DFT results

GGA-PBEsol gives Hf2TaTiO8 in Pmm2 a formation energy per atom of -3.13 eV per atom.
PBE+U gives Mg4GdCu in #65 a formation energy per atom of -0.11 eV per atom.
PBE+U predicts that TlFeSi2O6 in #21 has a formation energy per atom of -2.33 eV per atom.
r²SCAN predicts that Pt2Fe3 in #139 (remark: doubtful: it includes the strain energy of another functional's geometry) has a formation energy per atom of -0.18 eV per atom.
GGA-PBEsol gives Ta3Mo3Co7 in #160 (remark: doubtful: it includes the strain energy of another functional's geometry) a formation energy per atom of -0.20 eV per atom.
MACE-MPA-0 (machine-learned potential) predicts that Re2Si in #194 has a formation energy per atom of 0.13 eV per atom.
GGA-PBE gives LiAlIr4O8 in #216 a formation energy per atom of -0.90 eV per atom.
GGA-PBE gives Y3Ni4Sn2Ge2 in #71 a formation energy per atom of -0.62 eV per atom.
r²SCAN gives CSiO4 in #65 (remark: doubtful: it includes the strain energy of another functional's geometry) a formation energy per atom of -0.92 eV per atom.
GGA-PBEsol gives LaBiAl2O6 in #121 a formation energy per atom of -2.78 eV per atom.
GGA-PBEsol gives CoNiB in #46 a formation energy per atom of -0.30 eV per atom.
Measurements on Cu2SnS3 (Cc) find a formation enthalpy of -263.8 kJ/mol (powder, measured enthalpy of 2CuS + SnS reaction). GGA-PBE predicts that Cu2SnS3 in Cc has a formation energy per atom of -0.34 eV per atom.